First-principles data

NiPtGeSi (space group P2_1/m) by PET-OMat-S (machine-learned potential) (remark: without LO-TO splitting) -> highest zone-center phonon 347 cm⁻¹
Ti3HfSi8 (space group Amm2) by DFT-PBEsol -> formation energy -0.66 eV per atom
Ni3PtGeSi3 (space group Pm), +1.5% biaxial strain in the (001) plane by DFT-PBEsol -> density of states within about 0.2 eV of the Fermi level 0.269 states/eV per atom, energy relative to the unstrained cell 4.753 meV/atom, mean in-plane stress, positive in tension 3.793 GPa
MgGeN2 (magnesium germanium nitride) (space group P2_1/c) by DFT-PBE -> electron effective mass 0.23 electron masses
LiPS3 (space group C2/m), -1% uniaxial strain along [010] by DFT-PBE -> volume 21.9 Å³ per atom; vs observed: unstrained LiPS3 (C2/m): volume = 20.67 Å³/atom (diffraction)
In2B2N3As (space group R3m), at 1 GPa by rev-vdW-DF2 -> density of states within about 0.2 eV of the Fermi level 0.192 states/eV per atom
PdSr2O3 (space group Immm) by DFT-PBE -> longest distance from Sr to its first shell of neighbours 2.704 Å
Al6NAs5 (space group P3m1) by GFN1-xTB (tight binding) (remark: without LO-TO splitting) -> highest zone-center phonon 555 cm⁻¹
IrPdGeSi (space group Pm), +2.4% biaxial strain in the (100) plane by DFT-PBE -> density of states within about 0.2 eV of the Fermi level 0.163 states/eV per atom
half-Heusler YNiBi (space group F-43m) by PET-OMat-S (machine-learned potential) -> bulk modulus 81 GPa
Sn2TiSe6 (space group P-3m1) by PBE+rVV10L -> volume 25.3 Å³ per atom
dyscrasite (Ag3Sb) (space group Pmm2) by DFT-PBEsol -> volume 18.9 Å³ per atom; vs observed: volume = 18.93 Å³/atom (diffraction)
Ge2C (space group I-4m2) by DFT-PBE -> volume 15.6 Å³ per atom
CrCo2Al (space group Fm-3m) by DFT-PBE -> magnetic moment 0.75 μB per atom; vs observed: saturation moment per atom = 0.388 μB (at 4.2 or 5 K)
ZnSnPBi (space group Pmm2) by DFT-r2SCAN -> volume 28.2 Å³ per atom
In4Cu5Ni3 (space group P6_3/mmc) by DFT-PBE -> volume 14.8 Å³ per atom
Ga2SeS (space group P3m1), +1% uniaxial strain along [11-20] by PBE+D3(BJ) -> mean transverse strain -0.246 %
Ti2S3Se, two-dimensional crystal by PBEsol+SOC -> electron affinity 5.91 eV
In (indium) (space group I4_1/amd) by DFT-PBE (remark: without LO-TO splitting) -> highest zone-center phonon 105 cm⁻¹
Sc7Mg (space group P-6m2), -1.2% biaxial strain in the (0001) plane by DFT (LDA) -> volume 22.0 Å³ per atom
Sc3InGa2N6 (space group P3m1), -1.2% biaxial strain in the (0001) plane by DFT-r2SCAN -> volume 10.7 Å³ per atom
Hf2TiSiO8 (space group Cmm2) by DFT-PBEsol -> volume 10.7 Å³ per atom
Tl2CO3 (thallium carbonate) (space group C2/m), +4.5% biaxial strain in the (010) plane by DFT-r2SCAN -> lattice constant a 11.52 Å, lattice constant b 5.357 Å, lattice constant c 7.231 Å, density 7.087 g/cm³, mean distance to the nearest neighbour 1.778 Å, shortest distance from C to its first shell of neighbours 1.295 Å; vs observed: unstrained Tl2CO3 (C2/m): density = 7.1 g/cm³
MoZrN2 (space group R-3m) by DFT-PBE -> density of states within about 0.2 eV of the Fermi level 0.534 states/eV per atom, mean Fermi velocity 4.866 10⁵ m/s